formula; symmetry; system; functional; remark; result; experiment
WMo; P4/nmm; -; DFT (r2SCAN); -; "phonon-induced electrical resistivity parallel to the basal plane at 300 K 6.383 μΩ cm; c-axis electron-phonon resistivity at 300 K 6.366 μΩ cm; electron-phonon coupling constant λ 0.320; electronic mean free path ℓ at 300 K 14.91 nm"; -
KLaS2; R-3m; -; PET-OMAD-S (machine-learned potential); -; "modulus of rigidity (Hill average) 19.37 GPa; E_Hill 49.38 GPa; elastic stiffness constant C11 64.26 GPa; elastic stiffness constant C12 24.20 GPa; elastic stiffness constant C13 21.07 GPa; elastic stiffness constant C33 67.91 GPa"; -
cubic lithium nickel germanide LiNi2Ge; Fm-3m, cubic; on the lattice of LiNi2Sn; DFT (PBEsol); -; "density of states N(E) averaged over approximately EF ± 0.2 eV 0.764 states/eV per atom; Fermi-surface average of vF 4.096 10⁵ m/s; modulus of rigidity (Hill average) 23.46 GPa; E_Hill 62.56 GPa; elastic stiffness constant C11 69.60 GPa; elastic stiffness constant C12 58.99 GPa"; -
AlB2-type yttrium diboride; P6/mmm, hexagonal; -1.2% biaxial strain in the (0001) plane; DFT (PBE); -; "density of states N(E) averaged over approximately EF ± 0.2 eV 0.331 states/eV per atom; Fermi-surface average of vF 6.102 10⁵ m/s; intraband plasma frequency ωp (isotropic average) 5.313 eV; ħω_p,ab 5.547 eV; free-carrier plasma energy in the c direction 4.812 eV; orientationally averaged ρλ figure of merit 11.04 10⁻¹⁶ Ω m²"; -
w-BN; P63mc; at 5 GPa; DFT (r2SCAN); -; volume 5.8 Å^3/atom; BN (F-43m) at ambient pressure: volume = 5.91 Å³/atom (diffraction)
monoclinic indium pyrosilicate (In2Si2O7); C2/m, monoclinic; -; PET-OMAD-S (machine-learned potential); -; elastic Debye temperature θD 510.6 K; -
rock-salt titanium monocarbide; -; -; PET-OMAD-S (machine-learned potential); -; bulk modulus 277 GPa; bulk modulus = 242 GPa (cubic, polycrystal, 293 K)
hexagonal lithium borocarbide (LiBC); P63/mmc, hexagonal; at 6 GPa; PBE+D3; -; volume 7.2 Å^3/atom; -
bcc molybdenum; -; at 2.5 GPa; PET-OMAD-S (machine-learned potential); -; volume 15.2 Å^3/atom; Mo (Im-3m) at ambient pressure: volume = 15.57 Å³/atom (diffraction)
D022 NbGa3; -; -; DFT (PBEsol); -; "crystallographic density Dx 8.119 g/cm3; average nearest-neighbour interatomic distance 2.668 Å; lattice parameter a 3.774 Å; unit-cell edge length c 8.677 Å; mean Ga-site bond distance (CN = 12) 2.806 Å"; a = 3.79 Å (TiAl3 type (DO22))
trigonal ordered Nb0.5Ta0.5N; P-3m1, trigonal; -; DFT (PBEsol); -; "density of states N(E) averaged over approximately EF ± 0.2 eV 0.283 states/eV per atom; Fermi-surface average of vF 4.431 10⁵ m/s; modulus of rigidity (Hill average) 207.1 GPa; E_Hill 516.5 GPa; elastic stiffness constant C11 524.7 GPa; elastic stiffness constant C12 272.9 GPa"; -
1T-SnSSe; -; -; r²SCAN+D3(BJ); -; volume 24.6 Å^3/atom; -
tetragonal ordered CdS0.5Te0.5; P-4m2, tetragonal; -; PBEsol on HSE06 bands + spin-orbit coupling; -; "hole mobility in the ab plane at 300 K 142.1 cm2/V·s; hole mobility along the c axis at 300 K 57.95 cm2/V·s; mean in-plane hole mobility at 300 K (plane of strain) 142.1 cm2/V·s; out-of-plane hole mobility at 300 K (normal to the strain plane) 57.95 cm2/V·s"; -
cubic ordered Ta0.5Nb0.5; Pm-3m, cubic; -; DFT (r2SCAN); without LO-TO splitting; highest phonon wavenumber at q = 0 (without LO–TO splitting) 193 cm-1; -
rhombohedral ordered Sc0.5In0.5N; R3m, rhombohedral; at 10 GPa; DFT (PBEsol); -; computed band gap Eg 1.47 eV; -
KTaO3; Pm-3m; +2% biaxial strain in the (001) plane; PW91; -; computed band gap Eg 2.00 eV; unstrained KTaO3 (perovskite, Pm-3m): band gap = 3.5 eV